First-principles data

crystal & space group & case & theory & remark & result & observed \\
\hline
C14H12Cl6Si2 & #2 & external pressure of 1.5 GPa & LDA & doubtful & hole conductivity effective mass (directional harmonic mean) 2.668 mₑ & - \\
quaternary Heusler CoFeCrGe & - & biaxially strained by +1.6% in the (001) plane, cell otherwise fixed & HSE12s & - & magnetic moment per atom 1.49 μB/atom & unstrained CoFeCrGe (F-43m): saturation moment per atom 0.75 μB (polycrystal, 5 K, M(H) in a PPMS) \\
sodium niobium sulfide (Na3Nb2S11) & #15 & - & PET-OMAD-S (machine-learned potential) & - & lowest Γ-point phonon frequency excluding acoustic modes (imaginary reported as negative) -33.14 cm-1 & - \\
Hf-Ti-Ru compound Hf2TiRu & #123 & biaxial ε_∥ = -0.75%, (001) plane & r2SCAN & - & theoretical VBM–CBM gap 0.00 eV & - \\
chromium germanide (Cr7Ge) & #200 & biaxial ε_∥ = -1%, (111) plane & HISS & - & theoretical VBM–CBM gap 0.00 eV & - \\
H4ZnO2F2 & #12 & - & rev-vdW-DF2 & - & atomic volume 8.4 Å³ per atom & - \\
Pt3SeS3Te2 & #156 & P3m1 ordering, 17% unlike pairs & r2SCAN+D3(BJ) & - & mass per unit volume 9.111 g/cm3; average nearest-neighbour interatomic distance 2.507 Å; length of lattice vector a 3.757 Å; lattice parameter c 30.29 Å & - \\
hafnium zirconium vanadium nitride (HfZrVN2) & #8 & - & r2SCAN & - & enthalpy of formation -1.57 eV/atom & - \\
lanthanum iridium oxide (La2IrO5) & #87 & external pressure of 2.5 GPa & r2SCAN & - & atomic volume 14.5 Å³ per atom & - \\
Sc-Mo-Ir compound Sc4MoIr3 & #139 & - & r2SCAN & doubtful; without LO-TO splitting & maximum zone-center phonon frequency (no LO-TO splitting) 324 cm-1 & - \\
Ga2In4P3As3 & #156 & - & HSE06 & - & average electron effective mass 0.07 mₑ & - \\
ZrMn6Ge6 & P6/mmm & spins parallel & HISS & - & magnetic moment per atom 1.16 μB/atom & - \\
magnesium cobalt bismuth oxide (MgCo2BiO6) & #146 & biaxial ε_∥ = -3%, (0001) plane & OFR2 & - & density of states within about 0.2 eV of the Fermi energy 0.375 states/eV per atom & - \\
Pd-Co-Au-In compound PdCo6Au2In3 & #156 & - & TASK & - & magnetic moment per atom 0.95 μB/atom & - \\
Co-Cu-Pd-Ni compound Co3Cu2Pd2Ni & #115 & - & PBEsol+SOC & - & density of states within about 0.2 eV of the Fermi energy 1.193 states/eV per atom; highest spin moment of any atom 1.810 μB; highest atom-resolved orbital moment m_L in absolute value 0.118 μB & - \\
Zr3Se4Te2 & #12 & - & r2SCAN+D3(BJ) & - & enthalpy of formation -1.40 eV/atom & - \\
W3S2Se2Te2 & #156 & - & TASK & - & theoretical VBM–CBM gap 0.94 eV & - \\
iridium germanide (IrGe) & #14 & - & TASK & - & density of states within about 0.2 eV of the Fermi energy 0.107 states/eV per atom & - \\
niobium molybdenum carbide (Nb4Mo2C3) & #156 & - & r2SCAN & - & density of states within about 0.2 eV of the Fermi energy 0.407 states/eV per atom & - \\
Cr4Ga & I4/m & - & r2SCAN & doubtful: the reference from which the result counts may be unsound & enthalpy of formation 0.19 eV/atom & - \\
Ni-Pd-Zn compound Ni5Pd2Zn & #139 & - & PBEsol & - & density of states within about 0.2 eV of the Fermi energy 1.298 states/eV per atom; spin polarization ratio near the Fermi energy -59.36 %; highest spin moment of any atom 0.500 μB & - \\
tungsten boride (WB4) & #71 & applied [100]–[010] shear of +3.38% & HISS+SOC & - & theoretical VBM–CBM gap 0.00 eV & - \\
magnesium lanthanum tantalum oxide (Mg2LaTaO6) & #146 & - & PBEsol & - & hole conductivity effective mass (directional harmonic mean) 1.612 mₑ; Hill shear modulus 63.57 GPa; isotropic Young's modulus in the Voigt–Reuss–Hill (VRH) scheme 163.3 GPa; elastic stiffness c11 244.0 GPa; elastic stiffness c12 104.6 GPa & - \\
lithium tin telluride (Li2SnTe3) & #9 & - & r2SCAN & - & atomic volume 32.8 Å³ per atom & - \\
MgZnTe2 & Pmn21 & +3% uniaxial strain along [100] & PBEsol & - & atomic volume 30.8 Å³ per atom & - \\
Cs2InBiI6 & Fm-3m & +3% biaxial strain in the (111) plane & PET-OMAD-S (machine-learned potential) & - & atomic volume 48.2 Å³ per atom & - \\
MgBeSi2As4 & I-4 & -3% biaxial strain in the (001) plane & PBEsol & - & atomic volume 20.5 Å³ per atom & - \\
MnPb2NSb & #123 & same cell size and shape as Pb2CaNSb & HSE06 & - & magnetic moment per atom 1.02 μB/atom & - \\
MoNi3 & P63/mmc & - & HSE06 & - & atomic volume 11.5 Å³ per atom & MoNi3 (Pmmn): volume 11.90 Å³/atom (diffraction) \\
Pd-Ni-Ag compound Pd9NiAg2 & #123 & biaxially strained by -3% in the (001) plane, cell otherwise fixed & PBEsol & - & average nearest-neighbour interatomic distance 2.644 Å; shortest Ni–neighbor distance in the first coordination shell 2.625 Å; maximum first-shell bond length around nickel 2.664 Å & - \\
copper tin antimonide (CuSn6Sb2) & #189 & - & r2SCAN & doubtful & density of states within about 0.2 eV of the Fermi energy 0.432 states/eV per atom & - \\
AuScTe2 & I-42d & - & HSEsol & - & theoretical VBM–CBM gap 1.70 eV & - \\